Calculated properties

trigonal CaYLi₂Sn₂ [P-3m1] by PET-MAD-S 1.6 (machine-learned potential) => volume 24.4 Å³ per atom
hexagonal CoCuAl₆ [P-6m2] by PBEsol => volume 14.5 Å³ per atom
orthorhombic PbBe₃S₃Se [Pmm2] by HSE06 => volume 18.8 Å³ per atom
monoclinic LiAgSiSSe₂ [P2₁] by HSE06 => volume 22.6 Å³ per atom
trigonal TaSiGe [P3₁12], uniaxial strain ε = -1.6% along [0001] by r²SCAN => volume 15.1 Å³ per atom
tetragonal MgFe₂B₂ [I4/mmm] by LDA => volume 9.5 Å³ per atom
Cs3Na3Sb2 [P3m1] by HSE06 => volume 44.3 Å³ per atom
monoclinic Rb₂Se₅ [C2/m] by WC => volume 30.5 Å³ per atom [experiment: Rb2Se5 (P212121): volume 32.22 Å³/atom (diffraction)]
monoclinic AlPt₂Cu₅ [C2/m] by EAM (force field) => volume 12.4 Å³ per atom
cubic Rh₇Sn [Fm-3m] by PET-OMat-S (machine-learned potential) => volume 14.7 Å³ per atom
tetragonal Nb₅Mo [P4/mmm] by r²SCAN => volume 17.5 Å³ per atom
alpha-N [Pa-3], starting from the Pa-3 structure by vdW-DF-cx => volume 20.9 Å³ per atom